## LiIn2Al2As3Se2 (I-4m2)
r²SCAN+rVV10 results
volume: 24.9 Å3/atom

## Tl3In3SiS8 (Cc)
r²SCAN+rVV10 results
volume: 27.4 Å3/atom

## Nb3C2 (R-3c)
r²SCAN results
volume: 13.0 Å3/atom

## cadmium metaarsenate (P-31m)
HSE results
volume: 11.1 Å3/atom
experiment: volume = 10.91 Å³/atom (293 K, diffraction)

## TiGeF6 (P1)
r²SCAN results
volume: 15.5 Å3/atom

## Pb15GdGeS15 (I4mm)
r²SCAN results
volume: 26.6 Å3/atom

## ordered Ge0.125Si0.875 (R-3m)
HSE results
volume: 20.4 Å3/atom

## Y3Si2As (Pmmn)
r²SCAN results
volume: 22.9 Å3/atom

## Ba2PdGaSi2 (Pmm2)
optB88-vdW results
volume: 26.6 Å3/atom

## Cu2BeSiTe4 (I-42m)
r²SCAN+rVV10 results
volume: 24.8 Å3/atom

## Na3Lu5Ag2O10 (R-3m)
r²SCAN results
volume: 14.1 Å3/atom

## CsCo20As6 (Cm)
r²SCAN results
volume: 15.8 Å3/atom

## Zn2TiGeN4 (I-4)
r²SCAN results
volume: 11.7 Å3/atom

## Ti3C (Immm)
r²SCAN results
volume: 14.6 Å3/atom

## Ba3O(O2)2 (I4mm)
r²SCAN results
volume: 18.3 Å3/atom

## KMnO2 (Cmcm)
GGA-PBEsol results
volume: 17.5 Å3/atom